compound & symmetry & system & theory & remark & result & experiment \\
\hline
B2NP & No. 187 & - & LDA & - & G_H 52.48 GPa; Young's modulus E in the Hill approximation 133.5 GPa; elastic modulus C11 483.6 GPa; elastic modulus C12 223.1 GPa; elastic modulus C13 4.29 GPa & - \\
ZnC2Se2 & No. 7 & P = 2 GPa & GGA-PBEsol & - & longest Se bond length in the first coordination shell 2.065 Å; ΔV/V -3.060 % & - \\
tungsten disulfide (WS2) & - & two-dimensional structure & HSE & - & calculated E_g^dir 2.297 eV & - \\
InAlSb2 & No. 115 & [001], [110] shear strain component = +4.5% & LDA & without LO-TO splitting & highest optical phonon frequency at Γ 314 1/cm & - \\
ZnSnO2 & P4/nmm & - & PBE+D3(BJ) & - & lattice constant a 3.879 Å; c lattice constant 7.888 Å; crystal density 6.046 g/cm3; avg. NN distance r_NN 2.074 Å & - \\
CdAs2 & I4122 & +1% biaxial strain in the (001) plane & B3LYP & - & calculated E_g 1.12 eV & unstrained CdAs2 (I4122): band gap = 1.0 eV (298 K) \\
sulvanite-type copper tantalum selenide & - & +1.6% strain applied along the [111] axis & GGA-PBEsol & - & calculated E_g 1.54 eV & unstrained Cu3TaSe4 (P-43m): band gap = 2.43 eV (powder, optical absorption) \\
CdZnW2O8 & No. 3 & - & GGA-PBE & doubtful & hole effective mass m_h* harmonically averaged over directions 1.240 m_0 & - \\
HZO (HfZrO4) & No. 14 & - & GGA-PBEsol & - & atomic volume 12.6 A^3/atom & - \\
NbPBr & No. 156 & - & LDA & - & density of states N(E) averaged over approximately E_F ± 0.2 eV 0.895 states/eV per atom; average electron speed at the Fermi level 2.951 10⁵ m/s & - \\
NiCu2Sn & No. 59 & fixed AgCu2Sn cell & GGA-PBE & - & density of states N(E) averaged over approximately E_F ± 0.2 eV 0.564 states/eV per atom & - \\
Pt2GeSi & Pmc21 & - & LDA & - & calculated E_g 0.00 eV & - \\
tetragonal perovskite strontium zirconate & - & - & GGA-PBEsol & - & CBM effective mass 0.68 m_0 & - \\
Ag2PdO2 & Immm & at 2 GPa & WC & - & lowest optical phonon frequency at Γ (imaginary shown as negative) 32.76 1/cm & - \\
B1 strontium selenide & - & - & GW (G0W0@PBE) & - & calculated E_g 3.66 eV & optical gap = 3.73 eV (NaCl type, 300 K, absorption edge) \\
Sc2InGaS6 & P-6m2 & - & GGA-PBEsol & - & atomic volume 21.6 A^3/atom & - \\
TiPtIr2Si4 & No. 6 & -3% strain applied along the [001] axis & PET-MAD-S 1.6 (machine-learned potential) & - & atomic volume 14.9 A^3/atom & - \\
iridium (Ir) & - & biaxially strained by +0.75% in the (111) plane & SevenNet-0 (machine-learned potential) & - & atomic volume 14.7 A^3/atom & unstrained Ir (Fm-3m): volume = 14.15 Å³/atom (diffraction) \\
GeSiN2O & No. 8 & +3% strain applied along the [010] axis & GGA-PBE & doubtful & energy difference ΔE with respect to the unstrained lattice 7.652 meV atom⁻¹ & - \\
Cu2Sb-type dimanganese antimonide & - & biaxially strained by -1.6% in the (001) plane & SevenNet-l3i5 (machine-learned potential) & - & atomic volume 16.1 A^3/atom & unstrained Mn2Sb (P4/nmm): volume = 18.17 Å³/atom (diffraction) \\
Mg3ZnS4 & No. 12 & biaxially strained by -2.4% in the (010) plane & LAK & - & calculated E_g 2.58 eV & - \\
RuRh & No. 5 & P = 8 GPa & PET-OMAD-S (machine-learned potential) & - & atomic volume 13.0 A^3/atom & - \\
zincblende boron antimonide & - & - & MACE-MPA-0 (machine-learned potential) & - & H_V (empirical estimate) 9.120 GPa; longitudinal acoustic velocity (polycrystalline average) 6.099 km/s; transverse acoustic velocity v_T in polycrystalline form 3.197 km/s; Debye temperature from elastic constants 401.6 K & - \\
hexagonal WSi2 & P6222 & - & GGA-PBEsol & - & crystal density 9.970 g/cm3; avg. NN distance r_NN 2.562 Å; lattice constant a 4.579 Å; c lattice constant 6.605 Å; min. NN distance for W 2.574 Å & density = 10.12 g/cm³ (CrSi2 type (C40), X-ray density), a = 4.61, c = 6.415 Å (hexagonal C40) \\
Pb8S3Se5 & No. 6 & biaxially strained by +1.6% in the (001) plane & rev-vdW-DF2 & - & longest Pb bond length in the first coordination shell 3.277 Å; relative change in the (001) interplanar spacing -0.249 % & - \\
WMo2ReS8 & No. 156 & [1-100], [11-20] shear strain component = +4.5% & GGA-PBE & - & density of states N(E) averaged over approximately E_F ± 0.4 eV 0.255 states/eV per atom & - \\
Ge2TeSe & No. 26 & - & GW (G0W0@PBE) & - & calculated E_g^dir 0.612 eV & - \\
LaSc & P4/mmm & - & r²SCAN & doubtful: it relaxed to a cell whose proportions differ from the given one's by over 8%; without LO-TO splitting & highest optical phonon frequency at Γ 165 1/cm & - \\
magnesium scandium selenide (MgSc2Se4) & - & two-dimensional structure & GGA-PBEsol & - & calculated E_g^dir 1.849 eV & - \\
SnGeO4 & No. 65 & [010], [001] shear strain component = +2.25% & GGA-PBEsol & - & calculated E_g^dir 0.305 eV & - \\
Ni9Al3C & No. 123 & P = 6 GPa & GGA-PBE & - & lattice constant a 3.674 Å; c lattice constant 10.40 Å; crystal density 7.347 g/cm3; avg. NN distance r_NN 2.219 Å; minimum first-shell coordination distance d_min of Al 2.449 Å; longest Al bond length in the first coordination shell 2.656 Å & - \\
Ba2ZrMoO6 & No. 225 & -3.6% strain applied along the [111] axis & SevenNet-l3i5 (machine-learned potential) & - & atomic volume 14.6 A^3/atom & - \\